First-principles data

formula	space group	system	theory	calculated minimum direct band gap [eV]	expt.
CdHg2Zn2S5	#44	(010) in-plane biaxial strain of -0.75%	mBJ	1.841	-
Sc2AlN3	P-3m1	-	HSE06	3.061	-
Bi2Al4O9	Pbam	+2.25% shear strain between [001] and [010]	PBE+D3	2.688	-
Cd2ZnTe3	#44	(010) biaxial strain, ε∥ = -3%, ε⊥ = 0	HSE06@PBE	1.750	-
LaYO3	#156	(10-10) biaxial strain, ε∥ = +4.5%, ε⊥ = 0	mBJ	4.606	-
TiS2	-	freestanding sheet, lattice fixed to that of SnS2	PW91	0.653	-
KAlO2	Fd-3m	-	LDA	2.945	-
rock-salt PbSe	Fm-3m	+1.6% biaxial strain in the (001) plane, other dimensions held	PBE	0.515	unstrained PbSe (rocksalt, Fm-3m): smallest direct gap 0.29 eV (300 K, direct)
MoSTe	-	freestanding sheet	PBE+SOC	1.298	-
CdSnGe2O7	#5	(001) biaxial strain, ε∥ = -2.4%, ε⊥ = 0	HSE06@PBE	4.225	-
TiSi6C7	#160	(0001) biaxial strain, ε∥ = +1.5%, ε⊥ = 0	GFN1-xTB (tight binding)	0.870	-
Pb3GeTe4	#123	-	r²SCAN	0.786	-
SrPbCl4	#166	uniaxial [11-20] strain of +4.5%	r²SCAN	4.724	-
W2MoSi6	#21	-	HSEsol	1.028	-
MgCd2Se3	Cmc21	on the lattice of MgCd2S3	HSEsol	2.494	-
ZnS2O5	#60	-	r²SCAN	3.840	-
zinc blende SnC	-	-	r2SCAN+rVV10	0.995	-
GeSi2N4	#6	15 GPa	PBEsol	4.123	-
fluorite-type MgF2	#225	4 GPa	PBE0	10.44	MgF2 (P42/mnm) at ambient pressure: optical gap 11.8 eV (single crystal, approximate one-photon absorption edge)
BaSrTi2O6	#6	-	HSEsol	3.811	BaSrTi2O6 (alloy, Pm-3m): smallest direct gap 3.96 eV (film, optical transmittance)
ordered Hf0.5Zr0.5O2	#59	under +4.5% shear between [100] and [001]	HSE06@PBE	6.298	-
Bi3AlO6	#146	-	LDA	2.313	-
perovskite KTaO3	-	-	HSE06	4.167	smallest direct gap 4.15 eV (295 K, spectroscopic ellipsometry)
rutile GeO2	P42/mnm	+3% shear strain between [110] and [001]	PBEsol	1.139	unstrained GeO2 (rutile, P42/mnm): band gap 4.68 eV (10 K, optical absorption)
SnGeS2Se2	-	freestanding sheet, uniaxially strained by +2% along a shortest lattice vector, transverse dimensions unchanged	PBEsol	0.441	-
zinc blende AlP	#216	(001) in-plane biaxial strain of +2%	GW (G₀W₀@PBE)	3.898	unstrained AlP (F-43m): smallest direct gap 3.62 eV (experimental value from Madelung's handbook)
wittichenite (Cu3BiS3)	-	-	HSE06	1.546	Cu3BiS3 (P212121): smallest direct gap 1.18 eV (film, 80 K, optical absorption onset)
SnGe3SSe3	#6	uniaxial [001] strain of -1.5%	rev-vdW-DF2	0.813	-
BiIr2NbS8	Pmn21	-2% biaxial strain in the (001) plane	PBE0	1.617	-
CsMgBr3	#194	lattice fixed to that of CsCdBr3	PBEsol	3.962	-
In3GaAl2N6	#156	(11-20) in-plane biaxial strain of -2.4%	HSE06@PBE	1.738	-
YAl5N6	#164	12 GPa	PBE0@PBE	3.087	-